Computed values

Within hybrid DFT (HSE06), SnBrF (Pnma) is found to have a calculated band gap E_g of 3.99 eV.
Within DFT (r2SCAN), TiNbMo2 (Fm-3m) is found to have a magnetization M of 0.00 μ_B/atom.
Within r2SCAN+rVV10, AlLiK2H3F3 (R-3m) is found to have a ΔE_f of -1.96 eV per atom.
Within r2SCAN+rVV10, Chevrel-phase Mo6AgSe8 is found to have an ω_p (maximum over directions) of 1.48 eV and a plasma frequency spread Δω_p (max − min) of 0.02 eV.
Within r2SCAN+rVV10, TaK3O4 (C2/m) is found to have a magnetization M of 0.00 μ_B/atom.
Within DFT (r2SCAN), Li2TiO3 (Imm2) is found to have a crystallographic density D_x of 3.53 g/cm3, a ΔE vs. competing phases of 17 meV atom⁻¹ and an energy of cohesion of 5.58 eV per atom. Experimentally, Li2TiO3 (C2/c) has a density of 3.42 g/cm³.
Within DFT (r2SCAN), lithium metavanadate (LiVO3) (R3c) is found to have a crystallographic density D_x of 3.73 g/cm3, a ΔE vs. competing phases of 26 meV atom⁻¹ and an energy of cohesion of 5.46 eV per atom. Experimentally, LiVO3 (monoclinic, C2/c) has a density of 3.0005 g/cm³.
TcSr2LiO6 (I4/m) was studied in DFT (r2SCAN), where its volume per atom equals 12.0 Å^3/atom.
HfBa3O5 (P4/mmm) was studied in r2SCAN+rVV10, where its volume per atom equals 17.8 Å^3/atom.
Within DFT (r2SCAN), SrMg2Ag3 (Cmmm) is found to have a volume per atom of 22.9 Å^3/atom.
NbNaN2 (R-3m) (start: r²SCAN) was studied in G₀W₀@r2SCAN, where its lowest direct QP gap from one-shot GW starting from r2SCAN equals 2.07 eV and its minimum direct gap minus fundamental gap from G0W0 on top of r2SCAN equals 0.28 eV.
Within r2SCAN+rVV10, Ba5Si3 (I4/mcm) is found to have a ΔE_f of -0.47 eV per atom. Experiment gives Ba5Si3 (P4/ncc) a formation enthalpy of -339 kJ/mol (give or take 0.054, by Knudsen effusion).
GeOsS (Pmn21) was studied in DFT (PBEsol) (remark: without LO-TO splitting), where its top zone-centre optical mode equals 455 cm⁻¹.
AuK3Po2 (R-3c) was studied in DFT (r2SCAN), where its electronic dielectric constant equals 4.66.
Within r2SCAN+rVV10, Au3BSe3 (R3c) is found to have a magnetization M of 0.00 μ_B/atom.
Within r2SCAN+rVV10, KNaBi2 (P4/mmm) is found to have a spin polarization P of the electric current (P < 0 for minority spin) of 0.0 %.
Within DFT (r2SCAN), cobalt phosphosulphide (CoPS) (Pmn21) is found to have a ΔE vs. competing phases of -97 meV atom⁻¹.
Zr2ScS4 (Cmmm) was studied in DFT (r2SCAN), where its crystallographic density D_x equals 4.27 g/cm3, its ΔE vs. competing phases equals 53 meV atom⁻¹, its energy of cohesion equals 5.82 eV per atom and its Fermi-level density of states equals 0.43 per eV per atom.
GaIrV6 (Pm-3) was studied in DFT (r2SCAN), where its magnetization M equals 0.00 μ_B/atom.
AgBI4 (I-4) was studied in r2SCAN+rVV10, where its ΔE_f equals -0.13 eV per atom.
Within DFT (r2SCAN), TlK3F4 (Pm-3m) is found to have an electron band mass of 0.75 m_0.
cubic perovskite rubidium magnesium trifluoride (Pm-3m) was studied in hybrid DFT (HSE06), where its calculated band gap E_g equals 9.46 eV.
Within DFT (r2SCAN), AuBaGe (P63/mmc) is found to have a ΔE_f of -0.72 eV per atom.
Within r2SCAN+rVV10, BaMg2Sb2 (P-3m1) is found to have an electron density-of-states effective mass of 1.27 m_0, a lightest principal electron mass of 0.26 m_0, an electron effective mass in the heaviest direction of 1.74 m_0, an energy of the next band above the CBM at the same k-point, relative to the CBM of 2.01 eV, a m*_DOS,h of 0.98 m_0 and an effective hole mass m_h* along the direction of smallest mass of 0.42 m_0.
MgPbSe2 (Pmmn) was studied in r2SCAN+rVV10, where its wavenumber of the softest optical phonon equals -66 cm⁻¹ and its highest zone-centre vibrational frequency including the LO shift equals 289 cm⁻¹.
Within DFT (r2SCAN), Pd2NbTa2 (I4/mmm) is found to have a spin polarization P of the electric current (P < 0 for minority spin) of 0.0 %, a lowest Drude plasma frequency in any crystal direction of 3.80 eV, an ω_p (maximum over directions) of 5.59 eV, a ρλ of 9.8 10⁻¹⁶ Ω m², a ρ_0λ along the optimal transport axis of 8.0 10⁻¹⁶ Ω m² and a resistivity–mean free path product along the least favorable axis of 17.0 10⁻¹⁶ Ω m².
Within hybrid DFT (HSE06), Cu2SiTe3 (Imm2) is found to have a calculated band gap E_g of 0.00 eV.
Within r2SCAN+rVV10, Cs4CdP2 (R-3m) (temperature: 300) is found to have a τ_4ph⁻¹/τ_tot⁻¹ for heat-carrying modes (r2SCAN-BTE, T = 300 K) of 16 % and a thermal-conductivity-weighted median phonon mean free path at room temperature from r2SCAN BTE calculations of 13.0 nm.
Within the learned potential PET-MAD, at its own relaxed structure and not DFT's, MoW2B4 (Immm) is found to have a mean atomic volume of the MLFF-optimized structure of 9.66 Å^3/atom, a formation energy from a machine learning potential at its own optimized geometries of -0.351 eV per atom and a ΔE_MLIP vs. competing phases (all phases MLIP-relaxed) of 103 meV atom⁻¹.
CaBa8Te3O18 (C2/c) was studied in DFT (r2SCAN), where its crystallographic density D_x equals 6.28 g/cm3, its ΔE vs. competing phases equals 8 meV atom⁻¹ and its energy of cohesion equals 5.08 eV per atom.
Within hybrid DFT (HSE06), Na4KCl5 (C2/m) is found to have a calculated band gap E_g of 6.53 eV.
VTc (Pm-3m) was studied in DFT (r2SCAN), where its crystallographic density D_x equals 9.10 g/cm3, its energy of cohesion equals 5.92 eV per atom and its Fermi-level density of states equals 0.317 per eV per atom.